First-principles data

r²SCAN+D3 gives diamond cubic Si (Fd-3m) a static dielectric constant of 12. As measured, it has a static permittivity of 11.7 (300 K).
revPBE+D3 gives YFe3 (R-3m, rhombohedral) an a-axis lattice constant of 5.016 Å and a unit cell dimension c of 23.999 Å. Experimentally, it has a = 5.133, c = 24.6 Å (PuNi3 type).
QSGW with the vertex predicts that alpha-Al2O3 (R-3c) (on the r2SCAN structure) has a computed direct gap Eg^dir of 10.28 eV. Experiment gives it a band gap of 8.8 eV.
DFT-PBEsol gives 1T-TiTe2 (P-3m1) an a-axis lattice constant of 3.695 Å and a unit cell dimension c of 6.444 Å. Measurements on TiTe2 (P-3m1) find a = 3.77, c = 6.49 Å (hexagonal).
MS2 gives cubic BaSnO3 a volume per atom of 14 Å^3/atom. When BaSnO3 (Pm-3m) is measured, the volume is 13.87 Å³/atom (diffraction).
DFT-r2SCAN predicts that LuN (Fm-3m) has an E_f of -2.0 eV atom⁻¹. In the lab, LuN (Fm-3m) shows a formation enthalpy of -339 kJ/mol (rock salt).
r²SCAN+D3 predicts that Ni3TeO6 (R3, rhombohedral) has an a-axis lattice constant of 5.089 Å and a unit cell dimension c of 13.712 Å. In experiments on it, a = 5.11, c = 13.74 Å (trigonal (rhombohedral lattice), corundum-related, 300 K, hexagonal setting, X-ray diffraction).
optB88-vdW gives L21 Ni2MnSn a volume per atom of 14 Å^3/atom. In experiments on it, the volume is 13.91 Å³/atom (diffraction).
PBE0 predicts that Ba4Ge3S9Cl2 (P63, hexagonal) has a computed energy gap of 4.6 eV. Experimentally, it has a band gap of 2.91 eV (hexagonal).
SCAN gives spinel Er2CdS4 an a-axis lattice constant of 11.109 Å. In the lab, Er2CdS4 (Fd-3m) shows a = 11.135 Å (spinel).
vdW-DF3-opt2 predicts that zircon-type CeVO4 has a spin magnetic moment μS on the cerium atom of 0.72 μB.
MS2 predicts that khatyrkite (CuAl2) has a volume per atom of 14 Å^3/atom. In experiments on it, the volume is 14.96 Å³/atom (diffraction).
DFT-HSE06 gives Ba2TiGe2O8 (Cmm2, orthorhombic) an E_f of -2.6 eV atom⁻¹.
PBE0 predicts that inverse Heusler Fe2CoSi (F-43m) has an a-axis lattice constant of 5.712 Å. In the lab, it shows a = 5.64 Å (polycrystal, 295 K, powder X-ray diffraction).
vdW-DF3-opt2 gives LiNiPO4 (Pnma) an E_f of -2.0 eV atom⁻¹.
PBE0 gives Heusler Cu2NiSn an E_f of 0.0 eV atom⁻¹. Measurements on Cu2NiSn (alloy, Fm-3m) find a formation enthalpy of -56.39 kJ/mol (298 K, tin solution drop calorimetry).
BEEF-vdW gives B2 HfRh a vL of 3.99 km s⁻¹, a shear wave velocity of 1.42 km s⁻¹ and a Debye temperature of 177 K. In experiments on HfRh (phase not stated), the Debye temperature is 270 K (calorimetric, annealed 3 h at 1600 °C, low-temperature specific heat).
RPBE predicts that c-BN (remark: of the electrons alone, at long wavelengths) has a refractive index n of 2.15 and a n_max − n_min of 0.000. In the lab, BN (F-43m) shows a refractive index of 2.12 (cubic). In the lab, BN (hexagonal layered (hBN), P63/mmc) shows a size of the birefringence of 0.9 (single crystal, at 250 nm, optically negative, imaging spectroscopic ellipsometry).
optB88-vdW gives orthorhombic GdAlO3 an a-axis lattice constant of 5.344 Å, a lattice parameter b of 7.484 Å and a unit cell dimension c of 5.272 Å. Experiment gives it a = 5.29, b = 7.44, c = 5.25 Å (powder XRD, on the paper's own axes).
rVV10 gives InBr3 (C2/m, monoclinic) an a-axis lattice constant of 6.830 Å, a lattice parameter b of 11.822 Å, a unit cell dimension c of 6.670 Å and a lattice angle β of 109.45 degrees. Measurements on it find a = 6.646, b = 11.641, c = 6.633 Å (diffraction, on the paper's own axes).
PBE0 predicts that Hf2SnC MAX phase has a rigidity modulus μ of the isotropic aggregate of 89.0 GPa, a polycrystalline Young's modulus E of 223 GPa, a ν_iso of 0.250, an elastic constant C11 of 248 GPa, an elastic constant C12 of 74.4 GPa and an elastic constant C13 of 109 GPa. Experiment gives it a Young's modulus of 237 GPa.
HSEsol gives tetragonal SrC2 (I4/mmm, tetragonal) a computed energy gap of 2.8 eV.
PET-MAD (a learned potential that was trained on r²SCAN), at its own relaxed structure and not DFT's predicts that rhombohedral Bi2Te3 has a volume per atom of 36 Å^3/atom. As measured, it has a volume of 33.95 Å³/atom (diffraction).
DFT-PBE gives Mn4Nb2O9 (P-3c1) an E_f of -2.0 eV atom⁻¹.